Calculated properties

Formula, Space group, Case, experimental value, Functional, Volume per atom [Å³/atom]
intermetallic ZrPtPdZn, "F-43m, #216", -, -, DFT-LDA, 15.6
lanthanum aluminum oxide (La3AlO), "P4/mmm, #123", -, -, r2SCAN meta-GGA, 25.0
titanium gallium boride (Ti3GaB), "Pm-3m, #221", -, -, r2SCAN meta-GGA, 15.2
intermetallic Pt4AgTiCu4, "Pmmm, #47", under 5 GPa pressure, -, EAM (force field), 13.4
chalcopyrite copper indium disulfide, -, (001)-plane biaxial strain: +2%, unstrained CuInS2 (I-42d): volume = 21.04 Å³/atom (diffraction), r2SCAN meta-GGA, 21.5
intermetallic LiAu2Sn, "Fm-3m, #225", -, -, HSE06 hybrid DFT, 18.1
wurtzite ZnS, P63mc, +2% biaxial strain in the (10-10) plane, unstrained ZnS (P63mc): volume = 19.81 Å³/atom (diffraction), PET-OMAD-S (machine-learned potential), 19.7
intermetallic Zr3Ga5, "Pmmm, #47", -, -, r2SCAN meta-GGA, 18.0
La4SiGeS2, "I-4m2, #119", -, -, DFT (PBEsol), 26.9
Hg5Se4Te, "R-3m, #166", -, -, DFT (PBEsol), 23.6
B7P4Sb3, "R3m, #160", -, -, PET-OMAD-S (machine-learned potential), 14.1
delafossite ScCuO2, "R-3m, #166", -, volume = 12.75 Å³/atom (diffraction), DFT (PBEsol), 12.6
cesium potassium silver antimonide (Cs3K2AgSb2), "R-3m, #166", (0001)-plane biaxial strain: -3%, -, DFT-LDA, 35.9
intermetallic Ga2Zn, "C2/m, #12", -, -, DFT (PBEsol), 16.5
cadmium zinc telluride (Cd3ZnTe4), "Amm2, #38", -, -, bond-order (force field), 32.3
CdZn4SeTe4, "R3m, #160", (10-10)-plane biaxial strain: -2.4%, -, HSE06 hybrid DFT, 28.2
Ge4Se3S, "Cm, #8", -, -, PET-OMat-S (machine-learned potential), 29.4
scandium zirconium nitride (Sc2ZrN3), "Immm, #71", uniaxial strain ∥ [010]: -1.5%, -, r2SCAN meta-GGA, 11.5
intermetallic PtRh2Cd, "Cmmm, #65", -, -, vdW-DF2, 17.4
Mg2PH, "R-3m, #166", -, -, PET-MAD-S 1.6+D3(BJ) (machine-learned potential), 20.1
intermetallic W2CuNi, "Pmm2, #25", -, -, r2SCAN meta-GGA, 13.4
Ti2Mo2GeSi, "P4mm, #99", -, -, MACE-MPA-0 (machine-learned potential), 15.7
Ti2Pt2GeSi, P-4m2, -2.4% biaxial strain in the (001) plane, -, SevenNet-l3i5 (machine-learned potential), 17.3
intermetallic Ti3Rh, "Cmcm, #63", -, -, DFT (PBEsol), 15.2
Ga2AlPTe3, "Cm, #8", -, -, vdW-DF3-opt1, 27.3
Mg2Si, Fm-3m, +2% biaxial strain in the (001) plane, unstrained Mg2Si (Fm-3m): volume = 21.34 Å³/atom (diffraction), r2SCAN meta-GGA, 21.8
NaHgBiBr3Cl3, P1, -, -, AM05, 33.7
intermetallic NbPd5Zn, "P4/mmm, #123", -, -, DFT (PBEsol), 15.3
intermetallic V2Ni, "C2/m, #12", -, -, r2SCAN meta-GGA, 12.1
Cd3ZnSe2Te2, R3m, -, -, rVV10, 31.6
yttrium ruthenium rhodium arsenide (YRuRhAs2), "I-4m2, #119", -, -, PET-MAD-S 1.6 (machine-learned potential), 17.5
potassium sodium magnesium phosphide (KNaMg2P2), "P4mm, #99", -, -, LDA+SOC, 22.1